{"formula": "GaAlO3", "sg": "R3c", "case": "+0.5% uniaxial strain along [1-100]", "expt.": "GaAlO3 (alloy, R-3c): band gap 6.45 eV (film, XPS energy-loss onset)", "xc": "GGA-PBEsol", "calculated band gap Eg [eV]": 3.86}